Calculated properties

Within GFN1-xTB (tight binding), Al4PAs3 (#115) is found to have an average volume per atom of 22 Å^3/atom.
Mo2S3Te (#156) (ε = +1.5% along [0001], all other strain components zero) was studied in GGA-PBEsol, where its calculated lowest direct band-gap energy E_dir equals 0.992 eV.
Experiment gives ScFe6Ge6 (P6/mmm) a volume of 13.66 Å³/atom (diffraction). Within GGA-PBE, ScFe6Ge6 (#191) is found to have an average volume per atom of 14 Å^3/atom.
Within PET-MAD-S 1.6 (machine-learned potential), TiWC (#156) (at p = 5 GPa) is found to have an average volume per atom of 12 Å^3/atom.
Si2GeSn (#156) (biaxial ε_∥ = -2%, (0001) plane) was studied in GGA-PBE, where its relative change in the (0001) interplanar spacing equals 0.717 %.
K3Na3Bi2 (#187) was studied in GGA-PBEsol, where its average volume per atom equals 38 Å^3/atom.
Within MACE-MPA-0 (machine-learned potential), TlCu2Br3 (Cmcm) is found to have a lowest zone-centre optic mode frequency (negative when imaginary) of -42.96 1/cm.
Within GGA-PBEsol, InGa3P4 (#156) (with the lattice vectors of InGa3As4) is found to have a calculated band-gap energy of 0.3 eV.
Within EAM (force field), Co3NiAl4 (#146) (remark: without LO-TO splitting) is found to have an ω_max(Γ) of 326 1/cm.
SnReTe4 (P-6m2) was studied in rev-vdW-DF2, where its enthalpy of formation equals 0.1 eV atom⁻¹.
Within GGA-PBE, GeSi2O6 (C2) (+1% biaxial strain in the (001) plane) is found to have a calculated band-gap energy of 4.5 eV.
spinel trinickel tetrasulfide was studied in GGA-PBEsol, where its D(E) averaged from about 0.4 eV below to about 0.4 eV above E_F equals 0.606 states/eV per atom.
Within WC, SnGeO4 (#31) (biaxial ε_∥ = -3%, (010) plane) is found to have an average volume per atom of 11 Å^3/atom.
GeBiGaTe4 (#160) was studied in LDA, where its calculated band-gap energy equals 0.0 eV.
WSSe (#164) was studied in GFN1-xTB (tight binding), where its average volume per atom equals 18 Å^3/atom.
NbTaSi2 (Pmm2) (-3% uniaxial strain along [001]) was studied in GGA-PBEsol, where its D(E) averaged from about 0.2 eV below to about 0.2 eV above E_F equals 0.390 states/eV per atom, its average v_F equals 6.986 10⁵ m/s, its E(ε) − E(0) equals 7.673 meV/atom and its uniaxial stress σ (positive in tension) equals -5.104 GPa.